According to PBEsol, antifluorite Na2Se (Fm-3m) (remark: doubtful) has a hole mass (harmonic mean over directions) of 0.729 m_e.
When Ta (Im-3m) is measured, the volume is 18.01 Å³/atom (diffraction). At the BLYP level, alpha-Ta shows a volume of 19 Å³/atom.